Computed values

InCr2BS6 (space group P21/m); r2SCAN+rVV10; cell volume per atom 19 Å³/atom
ScMg2Si2 (space group P4/mbm); r2SCAN; cell volume per atom 20 Å³/atom
SnWO3 (space group P-1); r2SCAN+rVV10; cell volume per atom 15 Å³/atom
MoH2F8 (space group P21); r2SCAN+rVV10; cell volume per atom 11 Å³/atom
BaSn2AsN (space group P1); r2SCAN; cell volume per atom 32 Å³/atom
CsLi3TiS4 (space group P21/m); HSEsol; cell volume per atom 24 Å³/atom
Mg3TiPd2 (space group Fd-3m); r2SCAN; cell volume per atom 18 Å³/atom
Ni3Fe2TiO8 (space group P2); r2SCAN+U; cell volume per atom 11 Å³/atom
Sc3Se5 (space group C2/m); r2SCAN+rVV10; cell volume per atom 24 Å³/atom
TeO3 (space group R-3c); r2SCANh; cell volume per atom 11 Å³/atom; vs experiment: volume 11.35 Å³/atom (diffraction)
Ti4Si (space group C2/m); r2SCAN; cell volume per atom 16 Å³/atom
In4C4PH12ClF12 (space group R3m); r2SCAN; cell volume per atom 11 Å³/atom
Sn4Si (space group C2/c); r2SCAN; cell volume per atom 32 Å³/atom
L10 FePd (space group P4/mmm); OFR2; cell volume per atom 13 Å³/atom
LiMn4FeW2O12 (space group P1); r2SCAN+U; cell volume per atom 11 Å³/atom
CaB2H8 (space group C2); r2SCAN; cell volume per atom 8 Å³/atom
FeGa2S5 (space group Pmn21); r2SCAN+rVV10; cell volume per atom 19 Å³/atom
InVO4-V; r2SCAN; cell volume per atom 11 Å³/atom; vs experiment: InVO4 (Cmcm): volume 13.53 Å³/atom (diffraction)
LuAl3O6 (space group Cmcm); r2SCAN; cell volume per atom 10 Å³/atom
SrSn6 (space group R-3m); r2SCAN+rVV10; cell volume per atom 35 Å³/atom
SrAs3 (space group C2/m); r2SCAN; cell volume per atom 26 Å³/atom
CaMn3Ge (space group P4/nmm); r2SCAN; cell volume per atom 19 Å³/atom
BeB4O6(OH)2 (space group P21); r2SCAN; cell volume per atom 7 Å³/atom
S (space group Pnnm); r2SCAN+D4; cell volume per atom 26 Å³/atom; vs experiment: volume 26.05 Å³/atom (diffraction)